First-principles data

GW (G0W0 from PBE) run on Mg2CaAs2 [P-3m1] finished: calculated smallest direct gap = 2.463 eV
PBE0 run on GaYN2 [P-4m2] finished: calculated smallest direct gap = 3.710 eV
GW (G0W0 from PBE) run on CdBeSSe [P3m1], -2.25% (0001) biaxial strain, out-of-plane dimension fixed finished: calculated smallest direct gap = 1.876 eV
HSE06 run on Al2GaP2As [P3m1] finished: calculated smallest direct gap = 2.592 eV
PBE0@PBE run on diamond (carbon), P = 8 GPa finished: calculated smallest direct gap = 7.691 eV [lab value: C (Fd-3m) at ambient pressure: smallest direct gap 7.3 eV (ultraviolet reflectance with Kramers-Kronig analysis)]
HSE03 run on wurtzite beryllia [P6_3mc] finished: calculated smallest direct gap = 9.248 eV [lab value: band gap 10.4 eV]
GLLB-SC run on antifluorite Na2S [Fm-3m] finished: calculated smallest direct gap = 5.711 eV
PBE run on InScN2 [R-3m], [0001]–[1-100] shear strain: +3.6% finished: calculated smallest direct gap = 2.575 eV
WC run on zinc-blende beryllium selenide, +1.2% [110] uniaxial strain finished: calculated smallest direct gap = 4.120 eV [lab value: unstrained BeSe (zincblende, F-43m): smallest direct gap 5.5 eV (direct gap at zone centre)]
PBEsol run on α-quartz SiO2 [P3121], +2.4% uniaxial strain along [0001] finished: calculated smallest direct gap = 5.932 eV [lab value: unstrained SiO2 (P42/mnm): optical gap 8.75 eV (single crystal, 290 K, optical absorption threshold)]
MS2 run on antifluorite rubidium sulphide [Fm-3m], +1.6% (001) biaxial strain, out-of-plane dimension fixed finished: calculated smallest direct gap = 2.660 eV
HSE06 run on Cs2AgSbCl6 double perovskite [Fm-3m] finished: calculated smallest direct gap = 3.284 eV